MACE-MPA-0 (machine-learned potential) run on yttrium aluminum oxide YAl₃O₆ (R3), -3.6% uniaxial strain along [0001] finished: volume per atom = 9.7 Å^3/atom
PBE run on Cu2CdSiO4 (P-3m1) finished: magnetization M = 0.06 μB per atom
HSE06@PBE run on TaSbO₅ (Pm), +0.8% biaxial strain in the (100) plane finished: calculated direct band gap = 3.779 eV
rev-vdW-DF2 run on WMoS2Se2 (P-6m2) finished: C33 = 55.70 GPa, C44 = 16.58 GPa
PBE run on wurtzite InSb, started as wurtzite finished: arithmetic mean of the Voigt and Reuss shear moduli = 18.69 GPa, Young's modulus (Voigt–Reuss–Hill average) = 47.93 GPa, C11 = 63.86 GPa, C12 = 26.61 GPa, C13 = 18.51 GPa, C33 = 75.01 GPa; vs measured: InSb (F-43m): shear modulus 22.1 GPa (isotropic average of measured elastic constants); InSb (zincblende, F-43m): Young's modulus 61.9 GPa (isotropic polycrystal average)
r2SCAN run on InNiAu₂Sn₂ intermetallic (Immm) finished: calculated band-gap energy = 0.00 eV
PBEsol run on ordered ZnS₀.₅Se₀.₅ (R3m) finished: length of lattice vector a = 3.887 Å, cell parameter along the c axis = 19.06 Å, density = 4.828 g/cm^3, average nearest-neighbor distance ⟨dNN⟩ = 2.350 Å, shortest S–neighbor distance in the first coordination shell = 2.317 Å, longest S bond length in the first coordination shell = 2.355 Å
r2SCAN run on PbCdS2 (P3m1) (remark: doubtful) finished: hole effective mass mh* harmonically averaged over directions = 0.768 m₀